Computed values

FeNi2 (I4/mmm) by GGA-PBEsol -> magnetization M 1.24 μB per atom [lab value: FeNi2 (alloy, Fm-3m): saturation moment per atom 1.444 μB (2 K, SQUID)]
AuMn2FeO4 (Pmmm) by MACE-MPA-0 (machine-learned potential) -> softest optical mode frequency at q = 0 (negative if unstable) -60.92 cm-1
CoNiSi2 (P4/mmm) by r²SCAN (remark: doubtful: it includes the strain energy of another functional's geometry) -> ΔHf -0.28 eV per atom
Cr2CoV6O18 (P-1) by PBE+U -> ΔHf -2.27 eV per atom
ZrMoC2 (P4/mmm) by GGA-PBEsol -> V/N 11.3 Å3/atom
Mg2SiGeO6 (R3) by LAK -> effective mass of electrons 0.40 mₑ
MnSiN2 (Pna21) by mBJ -> calculated VBM–CBM gap 2.56 eV [lab value: band gap 3.5 eV (powder, diffuse reflectance)]
MnCo3PbGa3 (R3), (0001) biaxial strain, ε = -1% by GGA-PBEsol -> perpendicular strain ε⊥ along the (0001) normal 1.213 %
Bi3AsO7 (P-1), +0.5% biaxial strain in the (001) plane by SevenNet-l3i5 (machine-learned potential) -> energy relative to the unstrained structure 0.309 meV per atom, avg. in-plane stress (+ = tension) 0.665 GPa
Al2B2N3P (Pmm2), at 1 GPa by rev-vdW-DF2 (remark: doubtful) -> hole effective mass mh* harmonically averaged over directions 0.885 mₑ
rhombohedral LaGaO3 (R-3c), +1.5% biaxial strain in the (0001) plane by GGA-PBEsol (remark: without LO-TO splitting) -> highest Γ-point phonon frequency 665 cm-1
Y3TaO7 (Cmcm) by GGA-PBE -> ΔHf -3.47 eV per atom
SrBiSe2F, sheet, on the lattice of SrBiS2F by LAK -> effective mass of electrons 0.20 mₑ
SiTeI2 (C2/m) by LDA (remark: doubtful: it includes the strain energy of another functional's geometry) -> ΔHf -0.16 eV per atom
RuCuAl (F-43m) by GGA-PBEsol -> B0 162 GPa
Ti4SSeTe6, 2D sheet by PBE+D3(BJ) -> electronic density of states near the Fermi level (within about 0.2 eV) 0.457 states/eV per atom
In4ClSe2S (Cm) by MACE-MPA-0 (machine-learned potential) (remark: without LO-TO splitting) -> highest Γ-point phonon frequency 266 cm-1
SnGeSi2O8 (Cmm2) by GGA-PBEsol -> maximum first-shell bond length around tin 2.024 angstrom
Al4Te2SeS (P3m1) by LDA -> effective mass of electrons 0.42 mₑ
Sc3InAlN5 (R3m) by GGA-PBE -> V/N 11.2 Å3/atom
Li2NbBiSe6 (R-3) by GGA-PBE (remark: doubtful: it relaxed to a cell whose proportions differ from the given one's by over 8%) -> V/N 24.6 Å3/atom
Ba2BiTaO6 (R-3), -1% [0001] uniaxial strain by GGA-PBEsol -> energy relative to the unstrained structure 0.734 meV per atom, stress along the uniaxial loading direction (positive for tension) -1.364 GPa
ZrTi2N3 (Immm), +1% (001) biaxial strain, out-of-plane dimension fixed by PET-OMAD-S (machine-learned potential) -> energy relative to the unstrained structure 3.888 meV per atom, avg. in-plane stress (+ = tension) 5.938 GPa
ScGaN2 (P3m1), (11-20) biaxial strain, ε = +4.5% by SCAN (remark: doubtful) -> hole effective mass mh* harmonically averaged over directions 0.856 mₑ